Calculated properties

Measurements on BaMgF4 (Cmc21) find a bulk modulus of 60.65 GPa (orthorhombic, 293 K, adiabatic, Hill average of measured single-crystal constants, ultrasonic pulse). At the r2SCAN+D4 level, orthorhombic BaMgF₄ (barium magnesium fluoride) (Cmc2₁) shows a B0 of 61 GPa. When K2Ca(CO3)2 (R-3m) is measured, the bulk modulus is 48.8 GPa (single crystal, 298 K, single-crystal synchrotron XRD in helium to 6 GPa). At the HSE06+D3 level, bütschliite K₂Ca(CO₃)₂ shows a B0 of 55 GPa. Measurements on HfC (Fm-3m) find a bulk modulus of 241 GPa (298 K). According to SCAN, rock-salt HfC has a B0 of 255 GPa. According to DFT (LDA), Nb₄AlC₃ MAX phase has a B0 of 239 GPa.